DFT results

perovskite KTaO₃ | DD-RSH-CAM | calculated maximum gap around the Fermi energy 4.213 eV | calculated ε(lowest unoccupied) − ε(highest occupied) 4.213 eV [experiment: band gap 3.6 eV (powder, diffuse reflectance absorption spectroscopy)]
CaZnSi₂O₆ clinopyroxene, In replacing Si, 1 out of 8 | DFT-HSE06 | calculated maximum gap around the Fermi energy 3.364 eV | calculated ε(lowest unoccupied) − ε(highest occupied) 1.939 eV | net magnetic moment of the simulation cell (spin only) 1 μ_B | maximum local spin moment 0.812 μ_B
Mg₃IrO₆ (magnesium iridium oxide) (#148), Pt replacing Ir (site 2 of 2), 1 out of 4 | sX-LDA (remark: not the ground state; doubtful) | calculated maximum gap around the Fermi energy 0.605 eV | calculated ε(lowest unoccupied) − ε(highest occupied) 0.386 eV | net magnetic moment of the simulation cell (spin only) 3.002 μ_B | maximum local spin moment 1.892 μ_B
V₂Pt₂S₃Se₅ (#8) | r2SCAN0 | calculated maximum gap around the Fermi energy 1.053 eV | calculated ε(lowest unoccupied) − ε(highest occupied) 1.053 eV | maximum local spin moment 1.322 μ_B
TiSn₂O₆ (titanium tin oxide) (#136) | r2SCANh | calculated maximum gap around the Fermi energy 3.214 eV | calculated ε(lowest unoccupied) − ε(highest occupied) 3.214 eV
Ba₂ScAsO₆ (#225) | WC | calculated maximum gap around the Fermi energy 2.798 eV | calculated ε(lowest unoccupied) − ε(highest occupied) 2.798 eV
ilmenite-type ZnGeO3 (R-3), Sn substituting for Zn, 1 in 8 | DFT-HSE06 | calculated maximum gap around the Fermi energy 2.586 eV | calculated ε(lowest unoccupied) − ε(highest occupied) 1.871 eV
Ca₅P₃H (#193) | N12-SX | calculated maximum gap around the Fermi energy 1.289 eV | calculated ε(lowest unoccupied) − ε(highest occupied) 1.289 eV
Ba₂CuWO₆ (barium copper tungsten oxide) (#139) | DFT-HSE06 (remark: doubtful: a hybrid seldom loses a moment, so this one has probably kept a false state from its start) | calculated maximum gap around the Fermi energy 2.034 eV | calculated ε(lowest unoccupied) − ε(highest occupied) 0.000 eV | maximum local spin moment 0.000 μ_B
Mg₂SeTe (#8), Sb replacing Se (site 2 of 2), 1 out of 12 | DD-r2SCANH (remark: doubtful) | calculated maximum gap around the Fermi energy 1.844 eV
BaPbHgO₂Br₂ (#8), neutral vacant O site (4-fold site), 28-atom supercell | DFT-HSE06 | calculated maximum gap around the Fermi energy 3.176 eV | calculated ε(lowest unoccupied) − ε(highest occupied) 3.176 eV
Zn₃N₂ (zinc nitride) (#206), Se replacing Zn, 1 out of 24 | DFT-HSE06 | calculated maximum gap around the Fermi energy 0.875 eV | calculated ε(lowest unoccupied) − ε(highest occupied) 0.875 eV [experiment: Zn3N2 (cubic anti-bixbyite, Ia-3): optical gap 1.32 eV (film, optical transmittance and reflectance)]